| crystal | symmetry | system | functional | remark | calculated band gap [eV] | expt. |
|---|---|---|---|---|---|---|
| Ti₂AlC | No. 160 | - | BLYP | - | 0.00 | Ti2AlC (MAX phase): band gap 0 eV (metallic, no gap) |
| Sn2Zn2Se3Te | Cm | - | DFT-HSE06 | - | 0.88 | - |
| PN₂Br₅ | No. 1 | - | DD-RSH-CAM | - | 3.14 | - |
| Al₃N₂P | No. 156 | strained +3% in shear between [0001] and [112̄0] | HISS | doubtful | 0.39 | - |
| Fr₂AsCl₅ | No. 107 | - | M06-SX | - | 4.49 | - |
| InCu₃ | No. 187 | - | HISS+SOC | - | 0.00 | - |
| CoCu₂Al | No. 47 | - | DFT-HSE06 | - | 0.00 | - |
| Ti₂VSi₃ | No. 38 | - | HISS | - | 0.00 | - |
| BaPt₂Zn₂ | No. 139 | - | DFT (LDA) | - | 0.00 | - |
| TeOSe | No. 11 | - | HSE12 | - | 2.19 | - |
| YLu3S8 | P1 | - | DFT-HSE06 | - | 2.79 | - |
| KCu₄S₃ | No. 123 | - | DFT-PBEsol | - | 0.00 | band gap 0 eV (metallic, no gap) |
| Bi₃SbS₄O₄ | No. 38 | - | DFT-HSE06 | - | 0.72 | - |
| Cu4SnGeS6 | Cm | - | DFT-HSE06 | - | 0.72 | - |
| Heusler NbCo₂Al | No. 225 | +1.6% biaxial (001) strain at constant perpendicular cell length | DFT-r2SCAN | - | 0.00 | - |
| La₃SbBiAs | No. 15 | pressurized to 1.5 GPa | r2SCAN+SOC | - | 0.00 | - |
| K₂LiIrCl₆ | No. 87 | lattice fixed to that of Rb₂LiIrCl₆ | DFT-HSE06 | - | 3.13 | - |
| high-temperature hexagonal BaAl₂O₄ | - | strained +3.6% in shear between [11̄00] and [0001] | r2SCAN+D3(BJ)-ATM | - | 4.64 | unstrained BaAl2O4 (P63): band gap 5.8 eV (approximate) |
| stannite Cu₂CdSiTe₄ | - | - | WC | - | 0.32 | - |
| Sr2Pb4Te5S | C2/m | - | DD-RSH-CAM | - | 1.64 | - |
| Na2TiTeO6 | R3 | - | DFT-HSE06 | - | 4.43 | - |
| anti-ThCr2Si2-type Er₂BiO₂ | No. 139 | - | DFT-HSE06 | - | 0.00 | - |
| Cd₂SSe | No. 160 | under biaxial strain of +1.5% in the (0001) plane | DFT-r2SCAN | - | 1.14 | - |
| CsTiO₆I | No. 149 | -3% biaxial (0001) strain at constant perpendicular cell length | WC | - | 2.29 | - |
| tetragonal BaO2 | I4/mmm | +0.75% uniaxial strain along [110] | SCAN0 | - | 4.79 | - |
| Ca5MgSe6 | Cm | - | DFT-HSE06 | - | 3.92 | - |
| BaSrHf2O6 | R3 | at 5 GPa | DFT-HSE06 | - | 6.14 | - |
| Mg3CdHg2S6 | C2/m | - | DFT-HSE06 | - | 2.45 | - |
| ScPdP | No. 216 | - | DFT-HSE06 | - | 0.95 | - |
| Mg₃Cd₂ZnS₆ | No. 115 | - | SCAN0 | - | 4.27 | - |
| Mg₂Mn₂SiGe | No. 74 | - | DFT-r2SCAN | not the ground state | 0.00 | - |
| AgCu2Ga | P4/mmm | on the lattice of RhCu2Ga | SCAN | - | 0.00 | - |